DFT results

[PBEsol] ScMnAl (space group Imma): formation energy = -0.31 eV per atom
[PET-OMat-S (machine-learned potential)] FePd3Ni4 (space group Immm): formation energy = -0.01 eV per atom
[r2SCAN] MgRuO4 (space group I41/a): formation energy = -1.53 eV per atom
[r2SCAN] CuGaO2 (space group C2) (remark: doubtful: it includes the strain energy of another functional's geometry): formation energy = -1.36 eV per atom
[r2SCAN] NiRuF6 (space group P312): formation energy = -2.06 eV per atom
[r2SCAN-L] PtGa (space group R-3m) (remark: doubtful: it includes the strain energy of another functional's geometry): formation energy = -0.51 eV per atom; vs measured: PtGa (P213): formation enthalpy = -115 kJ/mol (give or take 0.024, by direct synthesis calorimetry)
[revTPSS] Ba2SrRuO6 (space group Fm-3m) (remark: doubtful: it includes the strain energy of another functional's geometry): formation energy = -2.11 eV per atom
[HSE06] EuZnBi (space group P63/mmc) (remark: doubtful: it includes the strain energy of another functional's geometry): formation energy = -0.50 eV per atom
[MS1] MgCdSTe (space group R3m): formation energy = -0.84 eV per atom
[MACE-MPA-0 (machine-learned potential)] Zr4NbN4 (space group I4/m): formation energy = -1.50 eV per atom
[HSE06] Ga4B2N4AsP (space group Cm) (remark: doubtful: it includes the strain energy of another functional's geometry): formation energy = -0.40 eV per atom
[r2SCAN+rVV10] ordered AlTe0.5Se0.25S0.25 (space group R3m): formation energy = -0.63 eV per atom
[r2SCAN] ordered Cd0.75Hg0.25S0.25Se0.75 (space group P3m1): formation energy = -0.61 eV per atom
[WC] Sc2AuGa3 (space group P3m1) (remark: doubtful: it includes the strain energy of another functional's geometry): formation energy = -0.72 eV per atom
[MACE-MPA-0 (machine-learned potential)] Ta2MoCo6Al3 (space group P4/mmm): formation energy = -0.35 eV per atom
[HSE06] TiPtNi2Al4 (space group R3m): formation energy = -0.68 eV per atom